First-principles data

According to DFT (PBE), α-quartz GeO2 (remark: doubtful) has a hole effective mass (harmonic mean over directions) of 5.120 m0.

At the PET-OMat-S (machine-learned potential) level, rock salt SnAs (space group Fm-3m) shows an average volume per atom of 24.3 Å^3/atom.

At the DFT-LDA level, rhombohedral Al2 Ga1 Lu1 O6 (space group R3) shows a computed band gap of 3.92 eV.

At the DFT (PBEsol) level, monoclinic Ag1 C1 Li1 O3 (space group P21/c) (P21 order with 83% unlike pairs) shows a computed band gap of 1.93 eV.

Experimentally, Fe1 La1 O3 (Pnma) has a volume of 12.10 Å³/atom (50 K, diffraction). At the PET-OMat-S (machine-learned potential) level, trigonal Fe1 La1 O3 (space group P-3m1) shows an average volume per atom of 13.5 Å^3/atom.

At the HSE06@PBE level, triclinic Cl8 I3 Sb1 (space group P-1) (-0.5% uniaxial strain along [100]) shows a computed lowest direct band-gap energy E_dir of 1.866 eV.

At the DFT (PBEsol) level, tetragonal Al2 O6 Ti1 Y1 (space group I-42m) shows an E_form of -3.07 eV/atom.

According to DFT (PBEsol), TaVO5 (space group Pmc21) (remark: doubtful: it relaxed to a cell whose proportions differ from the given one's by over 8%) has an average electron effective mass of 1.40 m0.

According to r²SCAN+D3(BJ), tetragonal C1 Ge3 (space group P-4m2) (remark: doubtful) has an electronic density of states near the Fermi level (within about 0.2 eV) of 0.063 states/eV per atom.

According to SCAN, In4Ga3AlN8 (space group Pm) (+2% biaxial strain in the (001) plane) has a computed lowest direct band-gap energy E_dir of 0.766 eV.

At the DFT (PBEsol) level, a sheet of ZrSnSe2Te2 (-3% biaxial strain in its plane) shows a mean distance to the closest neighbouring atom of 2.720 angstrom, a vertical height h between the lowest and highest atoms of 3.546 angstrom, a d_min(Sn–first shell) of 2.724 angstrom and a maximum distance from Sn to its first-shell neighbors of 2.933 angstrom.

According to DFT (PBE), GeTiO3 (space group Amm2) has an E_form of -2.20 eV/atom.

At the DFT (PBEsol) level, cubic Cs1 I6 Rb1 Sn1 (space group F-43m) (remark: doubtful) shows a Voigt–Reuss–Hill shear modulus of 3.02 GPa, a Hill-averaged Young's modulus of 8.35 GPa, an elastic modulus C11 of 12.48 GPa, an elastic modulus C12 of 11.41 GPa, an elastic modulus C44 of 7.68 GPa and a Poisson's ratio from the Hill-averaged bulk and shear moduli of 0.382.

According to DFT (PBE), In2GaAlO6 (space group R3) (remark: doubtful: it includes the strain energy of another functional's geometry) has an E_form of -2.03 eV/atom.

As measured, K1 Lu1 S2 (R-3m) has an optical gap of 4.03 eV (at room temperature, by photoluminescence excitation, on Eu-doped single-crystalline platelets). At the PBE0 level, rhombohedral K1 Lu1 S2 (space group R-3m) shows a computed band gap of 4.13 eV.

According to revTPSS, orthorhombic Cd1 Mn1 Te2 (space group Pmmm) (remark: doubtful) has an electronic density of states near the Fermi level (within about 0.4 eV) of 0.185 states/eV per atom.